{"formula": "CuAu6In2", "sg": "P42/mnm", "xc": "r2SCAN", "average volume per atom [Å^3/atom]": 17.6}
{"formula": "C12H12FN5O3", "sg": "P-1", "xc": "r2SCAN+rVV10", "average volume per atom [Å^3/atom]": 9.0}
{"formula": "Zr2CrZn", "sg": "P4/mmm", "xc": "r2SCAN", "average volume per atom [Å^3/atom]": 18.4}
{"formula": "MgTiZn2", "sg": "Fm-3m", "xc": "r2SCAN", "average volume per atom [Å^3/atom]": 15.9}
{"formula": "Ca3CuAu6Ge4", "sg": "Imm2", "xc": "r2SCAN", "average volume per atom [Å^3/atom]": 19.5}
{"formula": "Tb3Co2Ge4", "sg": "C2/m", "xc": "r2SCAN", "average volume per atom [Å^3/atom]": 18.9}
{"formula": "CdSnVF6", "sg": "P-31c", "xc": "r2SCAN+U", "average volume per atom [Å^3/atom]": 15.3}
{"formula": "Ru2ZnGe", "sg": "P4/mmm", "xc": "r2SCAN", "average volume per atom [Å^3/atom]": 13.4}
{"formula": "SmNiZn", "sg": "P-62m", "xc": "r2SCAN", "average volume per atom [Å^3/atom]": 18.2}
{"formula": "CaPd2Al3", "sg": "Cmcm", "xc": "r2SCAN", "average volume per atom [Å^3/atom]": 18.5, "measured": "CaPd2Al3 (P6/mmm): volume 17.88 Å³/atom (293 K, diffraction)"}
{"formula": "Tl2MnAcCl8", "sg": "P-1", "xc": "r2SCAN+U+rVV10", "average volume per atom [Å^3/atom]": 27.7}
{"formula": "Mg11Rh4In9", "sg": "Cmmm", "xc": "r2SCAN", "average volume per atom [Å^3/atom]": 19.9}
{"formula": "C10H14BrN3O2", "sg": "Cc", "xc": "r2SCAN+rVV10", "average volume per atom [Å^3/atom]": 9.6}
{"formula": "NaInMo2O8", "sg": "P-1", "xc": "r2SCAN", "average volume per atom [Å^3/atom]": 15.7, "measured": "volume 15.82 Å³/atom (diffraction)"}
{"formula": "Ca4Au3Ga", "sg": "Pmm2", "xc": "r2SCAN", "average volume per atom [Å^3/atom]": 25.4}
{"formula": "YAl2Ge2", "sg": "P-3m1", "xc": "r2SCAN", "average volume per atom [Å^3/atom]": 20.7, "measured": "volume 20.52 Å³/atom (diffraction)"}
{"formula": "Ti3MoRh2", "sg": "P4/mmm", "xc": "r2SCAN", "average volume per atom [Å^3/atom]": 15.0}
{"formula": "C19H13BF2N2O2", "sg": "Cc", "xc": "r2SCAN+rVV10", "average volume per atom [Å^3/atom]": 9.7}
{"formula": "Rh2PdAl8", "sg": "P-1", "xc": "r2SCAN", "average volume per atom [Å^3/atom]": 15.1}
{"formula": "W5RhIr4", "sg": "P4/mmm", "xc": "r2SCAN", "average volume per atom [Å^3/atom]": 14.8}
{"formula": "La3Y2Sb3", "sg": "P6_3/mcm", "xc": "r2SCAN+rVV10", "average volume per atom [Å^3/atom]": 30.6}
{"formula": "Rb2Mn2InCl7", "sg": "I4/mmm", "xc": "r2SCAN+U+rVV10", "average volume per atom [Å^3/atom]": 27.1}
{"formula": "K3CeU3Se8", "sg": "R-3m", "xc": "r2SCAN+rVV10", "average volume per atom [Å^3/atom]": 31.9}
{"formula": "Li2AgAs", "sg": "P6_3/mmc", "xc": "r2SCAN", "average volume per atom [Å^3/atom]": 17.0}
{"formula": "K2TeSe2", "sg": "Cmc2_1", "xc": "r2SCAN+rVV10", "average volume per atom [Å^3/atom]": 31.3}
{"formula": "V6CN2", "sg": "P4_2/mnm", "xc": "r2SCAN", "average volume per atom [Å^3/atom]": 10.7}
{"formula": "Sc(OH)I2·5H2O", "sg": "P-1", "xc": "r2SCAN+rVV10", "average volume per atom [Å^3/atom]": 12.9}
{"formula": "RbNa2BiCl6", "sg": "R3", "xc": "r2SCAN+rVV10", "average volume per atom [Å^3/atom]": 28.6}
{"formula": "Ti6V7", "sg": "R-3m", "xc": "r2SCAN", "average volume per atom [Å^3/atom]": 15.1}
{"formula": "HgGa2SnCl8", "sg": "R-3m", "xc": "r2SCAN+rVV10", "average volume per atom [Å^3/atom]": 28.3}
{"formula": "Sr3Rh3Sn", "sg": "Cmcm", "xc": "r2SCAN", "average volume per atom [Å^3/atom]": 25.0}
{"formula": "Cu3Ag5", "sg": "P4mm", "xc": "r2SCAN", "average volume per atom [Å^3/atom]": 15.1}